{"compound": "ZrPdSn", "space_group": "F-43m, #216", "system": "+0.75% biaxial strain in the (111) plane", "method": "DFT (PBE)", "volume [Å³/atom]": 22.0, "measured": "unstrained ZrPdSn (F-43m): volume = 21.05 Å³/atom (diffraction)"}
{"compound": "ZnSiO3", "space_group": "Imm2, #44", "system": "-1% biaxial strain in the (010) plane", "method": "rigid-ion Morse (force field)", "volume [Å³/atom]": 9.0, "measured": "unstrained ZnSiO3 (C2/c): volume = 11.05 Å³/atom (diffraction)"}
{"compound": "CaH12O6Br2", "space_group": "P321, #150", "system": "-1% uniaxial strain along [0001]", "method": "LAK", "volume [Å³/atom]": 10.5, "measured": "unstrained CaH12O6Br2 (P321): volume = 11.04 Å³/atom (diffraction)"}
{"compound": "Pb2ZrTiO6", "space_group": "Imm2, #44", "method": "DFT (PBE)", "volume [Å³/atom]": 13.9}
{"compound": "19H-SiC", "system": "+1.2% biaxial strain in the (0001) plane", "method": "Vashishta (force field)", "volume [Å³/atom]": 10.5, "measured": "unstrained SiC (P3m1): volume = 10.34 Å³/atom (diffraction)"}
{"compound": "CsSr2AsCl2", "space_group": "P-6m2, #187", "method": "PW91", "volume [Å³/atom]": 35.0}
{"compound": "antifluorite Ca2Ge", "method": "DFT (PBEsol)", "volume [Å³/atom]": 30.0, "measured": "Ca2Ge (P63mc): volume = 31.39 Å³/atom (diffraction)"}
{"compound": "SiC4", "space_group": "R3m, #160", "system": "+2% biaxial strain in the (0001) plane", "method": "MACE-MPA-0 (machine-learned potential)", "volume [Å³/atom]": 7.8}
{"compound": "CaAgIn10", "space_group": "P6/mmm, #191", "method": "PET-OMAD-S (machine-learned potential)", "volume [Å³/atom]": 27.5}
{"compound": "ilmenite-type LiNbO3", "method": "DFT (PBEsol)", "volume [Å³/atom]": 11.0, "measured": "volume = 11.26 Å³/atom (diffraction)"}
{"compound": "MgGeO2", "space_group": "P4/nmm", "method": "rVV10", "volume [Å³/atom]": 15.7}
{"compound": "HfSn2S6", "space_group": "C2/m, #12", "system": "at 4.5 GPa", "method": "rev-vdW-DF2", "volume [Å³/atom]": 20.9}
{"compound": "InGa3N4", "space_group": "Pm, #6", "method": "DFT (PBE)", "volume [Å³/atom]": 12.8}
{"compound": "YGe2TaO8", "space_group": "I-4m2, #119", "method": "MACE-MPA-0 (machine-learned potential)", "volume [Å³/atom]": 12.3}
{"compound": "orthorhombic NbPO5", "system": "-2% uniaxial strain along [100]", "method": "DFT (PBEsol)", "volume [Å³/atom]": 14.5, "measured": "unstrained NbPO5 (Pnma): volume = 14.25 Å³/atom (diffraction)"}
{"compound": "β-HgS", "method": "r2SCAN+D3(BJ)", "volume [Å³/atom]": 25.8, "measured": "volume = 25.05 Å³/atom (diffraction)"}